PET-OMAD-S (machine-learned potential) run on KLiTlAs (R3m, No. 160) finished: volume per atom = 27.4 Å3/atom
MACE-MPA-0 (machine-learned potential) run on Zr5S8 (R-3m) finished: volume per atom = 21.3 Å3/atom
r²SCAN+D3(BJ) run on Sn2Pt3S5Se5 (P3m1, No. 156), at 4 GPa finished: volume per atom = 19.8 Å3/atom
r²SCAN+D3(BJ) run on carbon dioxide (CO2) (Pbcn, No. 60), at 6 GPa finished: volume per atom = 10.8 Å3/atom [observed: CO2 (Pa-3) at ambient pressure: volume 14.82 Å³/atom (150 K, diffraction)]
PET-OMat-S (machine-learned potential) run on CoPd7 (Fm-3m, No. 225) finished: volume per atom = 14.9 Å3/atom
r²SCAN run on Mg2SnSiN4 (I-4, No. 82), -1.5% biaxial strain in the (001) plane finished: volume per atom = 12.0 Å3/atom
r²SCAN run on MoCoGaC (P-6m2, No. 187) finished: volume per atom = 11.8 Å3/atom
r²SCAN run on MgHg2ZnTe4 (R3m), R3m order with 20% unlike pairs finished: volume per atom = 33.3 Å3/atom